DFT results

Compound; Symmetry; System; Theory; Remark; Result; measured
Co4GeSi3; R3; +1.5% shear strain between [0001] and [11-20]; GFN1-xTB (tight binding); -; "E_strained − E_unstrained 0.682 meV atom⁻¹; shear stress τ 1.250 GPa"; -
PtPd2NiSi4; #6; -; PET-OMat-S (machine-learned potential); -; B_0 153 GPa; -
Ge4S3Se5; #5; -; DFT (LDA); -; theoretical lowest direct band-gap energy E_dir 1.654 eV; -
HfO2; #60; -; DFT-r2SCAN; -; "theoretical density 9.626 g cm⁻³; average nearest-neighbor distance ⟨d_NN⟩ 2.030 Å; lattice parameter a 4.877 Å; b-axis lattice constant 5.720 Å; c 5.207 Å; shortest Hf–X distance (X any atom) 2.030 Å"; HfO2 (phase not stated): density 10.01 g/cm³
BaMoS3; #194; -; DFT-PBEsol; -; net magnetization 0.25 μ_B/atom; -
ScCu2PS2; #139; uniaxially strained by -3% along [100]; PET-OMAD-S (machine-learned potential); -; mean atomic volume 17.5 Å³ per atom; -
HfZrTi2S8; Pmm2; -; DFT-PBEsol; -; theoretical lowest direct band-gap energy E_dir 0.633 eV; -
Cd3Zn5S8; #156; uniaxially strained by +2% along [1-100]; DFT-r2SCAN; -; "lattice parameter a 3.970 Å; c 25.96 Å; theoretical density 4.377 g cm⁻³; average nearest-neighbor distance ⟨d_NN⟩ 2.388 Å; shortest bond length from Zn to its first coordination sphere 2.325 Å; longest Zn–neighbour distance in the first coordination sphere 2.403 Å"; -
CdZnS2; P-6m2; started as Amm2; DFT-PBEsol; -; mean atomic volume 21.5 Å³ per atom; -
M'-LuTaO4; #13; -; DFT-PBEsol; -; mean atomic volume 11.8 Å³ per atom; volume 11.92 Å³/atom (diffraction)
VMoI6; #162; -; DFT-HSE06; -; largest atomic spin magnetic moment 2.253 μ_B; -
LaAlSe3; P63/mmc; -; SevenNet-l3i5 (machine-learned potential); -; formation energy from the elements -1.31 eV atom⁻¹; -
RbPbI2Br; #47; starting from the P21/m structure; DFT-PBEsol; -; mean atomic volume 43.2 Å³ per atom; -
ZrO2; #137; uniaxially strained by +1% along [001]; LAK; doubtful; hole effective mass (harmonic mean over directions) 1.374 m₀; -
cubic EuTiO3; -; at 9 GPa; DFT-PBEsol; -; largest atomic spin magnetic moment 6.485 μ_B; -
Al2TaNbO8; Cm; -; DFT-PBEsol; -; electron effective mass 1.44 m₀; -